## Ga6N2P2BiSb (space group P1)
r²SCAN results
E_f: -0.2 eV per atom

## scheelite LuNbO4
MACE-MPA-0 (machine-learned potential) results
E_f: -3.3 eV per atom

## Au2Al2S2TeSe (space group P1)
LAK results
remark: doubtful: it includes the strain energy of another functional's geometry
E_f: -0.7 eV per atom

## CuBO2 (space group I-42d)
MACE-MPA-0 (machine-learned potential) results
E_f: -1.5 eV per atom

## Zr2PbGeS6Se2 (space group Cm)
r2SCAN+rVV10 results
E_f: -1.0 eV per atom

## YCu2Si (space group P6_3/mmc)
GGA-PBEsol results
E_f: -0.5 eV per atom

## ScGeNO2 (space group Imma)
BLYP results
remark: doubtful: it includes the strain energy of another functional's geometry
E_f: -1.6 eV per atom

## In2AlNP2 (space group P3m1)
HSE results
E_f: -0.3 eV per atom

## In3GaP4 (space group Pm)
PET-MAD-S 1.6+D3(BJ) (machine-learned potential) results
E_f: -0.4 eV per atom

## Be4Te3O (space group P-43m)
rVV10 results
E_f: -0.6 eV per atom

## Sr3Ca3Ga4As8 (space group C2)
vdW-DF3-opt2 results
E_f: -0.9 eV per atom

## TaAg3 (space group P-6m2)
rMS-RPBEl results
remark: doubtful: it includes the strain energy of another functional's geometry
E_f: 0.2 eV per atom

## TiCu (space group Pmma)
PET-OMat-S (machine-learned potential) results
remark: doubtful: it relaxed to a cell whose proportions differ from the given one's by over 8%
E_f: -0.1 eV per atom
measured: TiCu (P4/nmm): formation enthalpy -19.2 kJ/mol (powder, high-temperature calorimetry)

## CoMn8 (space group I4/mmm)
PET-OMat-S (machine-learned potential) results
remark: not the ground state
E_f: 0.0 eV per atom

## BaLa2Zn3 (space group P4/mmm)
HSE results
E_f: -0.3 eV per atom

## CoLi7 (space group I4/mmm)
GGA-PBEsol results
E_f: 0.2 eV per atom